Task: estimate the PBE+D3(BJ) result for ordered In0.5Ga0.5Se0.5Te0.5 (R3m).
Answer: elastic stiffness coefficient c13 12.14 GPa, elastic stiffness coefficient c33 34.45 GPa, elastic stiffness coefficient c44 11.10 GPa and Poisson's ratio (Hill) 0.248

Measurements on Zr0.5Ti0.5O2 (alloy, Pbcn) find a band gap of 3.65 eV (diffuse reflectance at room temperature).
Task: estimate the DFT-PBEsol result for ordered Zr0.5Ti0.5O2 (P2/c).
Answer: calculated band gap 2.80 eV